Cu4NaS4 (C2/m, #12) | PBEsol, harmonic | PBEsol frequency of the lowest zone-center optical mode (imaginary given as negative): 57 cm-1 | PBEsol maximum zone-center phonon frequency without the nonanalytic term: 320 cm-1 | lowest cell-doubling zone-boundary phonon frequency from PBEsol (imaginary frequencies given as negative): 23 cm-1 | PBEsol frequency of the most unstable phonon mode (negative, or 0 if no mode is unstable): 0 cm-1 | ω_max (PBEsol phonons): 327 cm-1 | average phonon frequency (PBEsol): 182 cm-1
Fe4LaBa3O12 (R-3, #148) | DFT-r2SCAN | maximum on-site magnetic moment: 3.67 μB | Js: 0.00 T | ferromagnetic stabilization energy relative to the lowest competing magnetic order: -1 meV per magnetic atom
Ni4ThP2 (P4_2/mnm, #136) | DFT-r2SCAN | density: 9.24 g cm⁻³ | energy relative to competing phases: 45 meV atom⁻¹ | cohesive energy: 5.26 eV per atom | DOS at the Fermi level: 0.78 per eV per atom
BiAs (Fm-3m, #225) | DFT-PBE | calculated electronic band gap: 0.00 eV
NaTi2O4 (I-4m2) | DFT-r2SCAN (remark: the magnetic order is undecided) | net spin moment: 0.14 μB/atom
Al2Mg2Te2S3 (Imm2, #44) | r2SCAN+rVV10 | E_form: -1.11 eV per atom
Cr2Ni3F12 (R-3, #148) | DFT-PBE | E_form: -2.09 eV per atom
NiBaSi3 (I4mm, #107) | DFT-r2SCAN | density: 5.03 g cm⁻³ | energy relative to competing phases: 100 meV atom⁻¹ | cohesive energy: 4.50 eV per atom | DOS at the Fermi level: 0.36 per eV per atom
Zn2PdLi3 (P4/mmm, #123), no spin | DFT-r2SCAN | cell volume per atom: 15.9 Å3/atom
PdNiK2F6 (P4/mmm, #123) | r2SCAN+U | density: 4.18 g cm⁻³ | energy relative to competing phases: 13 meV atom⁻¹
FeNiSi (P-62m) | DFT-r2SCAN | maximum on-site magnetic moment: 2.55 μB | Js: 0.00 T | abs(P(EF)): 0.0 % | ferromagnetic stabilization energy relative to the lowest competing magnetic order: -4.2 meV per magnetic atom
Co5PrP3 (Cmcm, #63) | DFT-PBE | elastic shear modulus: 97 GPa | Young modulus: 249 GPa
BaMo2P3O12 (Cc, #9) | r2SCAN+U | cell volume per atom: 14.2 Å3/atom [expt.: BaMo2P3O12 (R-3c): volume 13.52 Å³/atom (diffraction)]
MAX-phase GaV2C | DFT-r2SCAN | E_form: -0.59 eV per atom
PdCoTl2F6 (P4/mmm, #123) | r2SCAN+U | E_form: -1.94 eV per atom
PbLiKCl6 (P-31c, #163) | r2SCAN+rVV10 | cell volume per atom: 27.9 Å3/atom
NbFeO4 (Pnc2, #30) | DFT-r2SCAN | maximum on-site magnetic moment: 3.86 μB | Js: 0.00 T | ferromagnetic stabilization energy relative to the lowest competing magnetic order: -104 meV per magnetic atom
BaVB2O6 (R-3, #148) | DFT-r2SCAN (remark: the magnetic order is undecided) | maximum on-site magnetic moment: 0.83 μB | Js: 0.10 T | ferromagnetic stabilization energy relative to the lowest competing magnetic order: 1 meV per magnetic atom
SnNiO3 (R-3, #148) | r2SCAN+U | cell volume per atom: 11.2 Å3/atom
BiAg3S3 (P2/c, #13) | r2SCAN+rVV10 | cell volume per atom: 23.2 Å3/atom
ReVCl6 (Pnnm, #58) | PBE+U | E_form: -1.17 eV per atom
NiCoU (Imma, #74) | DFT-r2SCAN | bulk modulus B: 170 GPa
RbCaAs (P4/nmm) | DFT-r2SCAN | cell volume per atom: 35.1 Å3/atom
AlTlSe3 (Cc, #9) | HSEsol | calculated electronic band gap: 1.91 eV